Task: estimate the SCAN result for TiVMoPt (No. 216).
Answer: volume 14.5 Å³/atom

Q: What does DFT (r2SCAN) give for CdSb2 (No. 98)?
A: The G_Hill is 16.32 GPa, the VRH-averaged elastic modulus E is 42.22 GPa, the elastic stiffness constant C11 is 40.17 GPa, the elastic stiffness constant C12 is 30.27 GPa and the elastic stiffness constant C13 is 26.44 GPa.

Task: estimate the DFT (r2SCAN) result for Ti3Ir2Pt (P4/mmm) (+1.2% biaxial strain in the (001) plane).
Answer: volume 15.2 Å³/atom

Q: What does DFT (PBEsol) give for bismuth tungstate (No. 41) (pressure: 8 GPa)?
A: The frequency of the lowest Γ-point optical mode (negative values denote imaginary frequencies) is -116.4 1/cm, the one-third of the trace of the high-frequency dielectric tensor is 6.873 and the directionally averaged long-wavelength refractive index is 2.622.

Task: estimate the evGW0@r2SCAN result for TiRuTe (No. 216) (at the lattice parameters of ZrRuTe).
Answer: calculated band gap 0.65 eV

Task: estimate the hybrid DFT (HSE06) result for SbAsN6 (No. 146).
Answer: me* 1.63 m0

Q: What does WC give for BiSbGeO5 (No. 8) (remark: doubtful: it includes the strain energy of another functional's geometry)?
A: The ΔEf is -1.43 eV atom⁻¹.

Q: What does hybrid DFT (HSE06) give for CsMg4PAs2 (No. 123) (+2% (100) biaxial strain) (remark: without LO-TO splitting)?
A: The highest-frequency Γ mode without LO–TO splitting is 319 1/cm.

Task: estimate the DFT (r2SCAN) result for Ca4Si2Se7S (No. 6) (+1.6% biaxial strain parallel to (100), zero out-of-plane strain).
Answer: nearest-neighbor distance averaged over all atoms 2.426 Å, shortest Se–neighbor distance in the first coordination shell 2.272 Å and largest Se–ligand distance in the first coordination shell 2.294 Å

Q: What does PET-OMat-S (machine-learned potential) give for Ti2PdSi2 (P4/mbm)?
A: The frequency of the lowest Γ-point optical mode (negative values denote imaginary frequencies) is 92.80 1/cm.

Task: estimate the LDA (VWN) result for AlBN2 (No. 115) (+2% (001) biaxial strain).
Answer: calculated minimum direct band gap 2.904 eV

Q: What does hybrid DFT (HSE06) give for RhTeS2 (No. 12)?
A: The average DOS within approximately ±0.2 eV of the Fermi level is 0.244 states/eV per atom, the mean carrier speed at the Fermi energy is 7.283 10⁵ m/s, the G_Hill is 14.83 GPa, the VRH-averaged elastic modulus E is 42.40 GPa, the νH is 0.429 and the polycrystalline P-wave velocity is 4.525 km s⁻¹.

Task: estimate the DFT (LDA) result for Rb2KTlI4 (No. 10).
Answer: bulk modulus 17 GPa

Task: estimate the DFT (r2SCAN) result for Ni2CuAl5 (No. 6).
Answer: e-ph coupling constant 0.362 and electron mean free path at room temperature 9.567 nm

Task: estimate the DFT (r2SCAN) result for CaFe2I6 (No. 12) (at the lattice parameters of PbFe2I6).
Answer: total magnetic moment per atom 0.89 μ_B/atom

Task: estimate the DFT (PBEsol) result for calcite-type gallium borate (No. 167) (uniaxially strained by -0.8% along [0001]).
Answer: lattice parameter along the a axis 4.597 Å, cell parameter along the c axis 14.06 Å, calculated density 4.977 g/cc, nearest-neighbor distance averaged over all atoms 1.505 Å, shortest O–neighbor distance in the first coordination shell 1.382 Å and largest O–ligand distance in the first coordination shell 1.382 Å
In the lab, unstrained GaBO3 (R-3c) shows a = 4.566, c = 14.176 Å (single crystal, 100 K, single-crystal X-ray diffraction).